DFT results

PET-OMat-S (machine-learned potential) run on B3AlN2P2 (P3m1, trigonal) finished: formation energy = -0.46 eV/atom
DFT (PBE) run on Ga2AlP3 (I-4m2), -1.6% biaxial strain in the (001) plane (remark: without LO-TO splitting) finished: highest phonon wavenumber at q = 0 (without LO–TO splitting) = 447 1/cm
PBEsol+SOC run on fluorite-type tin dioxide (remark: doubtful: the gap is so narrow that the bands may be crossed or inverted) finished: calculated band gap = 0.14 eV; vs experiment: SnO2 (P42/mnm): band gap 3.6 eV (300 K, optical)
optB88-vdW run on Cd6SeTe5 (P3m1, trigonal) finished: hole effective mass (harmonic mean over directions) = 0.133 mₑ
DFT (PBEsol) run on CoCu3Al8 (C2, monoclinic) finished: formation energy = -0.24 eV/atom
HSE03 run on InTiAs2 (P3m1, trigonal) finished: maximum spin magnetic moment on a single atom = 0.904 μB
MACE-MPA-0 (machine-learned potential) run on MgZn4O5 (Cm), -3.6% biaxial strain in the (100) plane, other dimensions held finished: total energy per atom referenced to zero strain = 31.76 meV/atom, mean in-plane stress (negative in compression) = -12.18 GPa
SevenNet-0 (machine-learned potential) run on Ba2ZrSnO6 (P4/mmm, tetragonal) finished: cell volume per atom = 15.1 Å3/atom
PET-OMat-S (machine-learned potential) run on CoPt3Si8 (R-3m, rhombohedral) (remark: without LO-TO splitting) finished: highest phonon wavenumber at q = 0 (without LO–TO splitting) = 379 1/cm
PET-OMat-S (machine-learned potential) run on NbVO5 (Cm, monoclinic), -0.8% (001) biaxial strain finished: total energy per atom referenced to zero strain = 1.532 meV/atom, mean in-plane stress (negative in compression) = -2.199 GPa
MACE-MPA-0 (machine-learned potential) run on CoNi3GeSi3 (Pm, monoclinic), +2% (010) biaxial strain finished: total energy per atom referenced to zero strain = 3.523 meV/atom, mean in-plane stress (negative in compression) = 2.298 GPa
PBE+D3(BJ) run on GeS2 (P42/nmc) finished: lowest zone-center optical phonon frequency (negative if imaginary) = 42.58 1/cm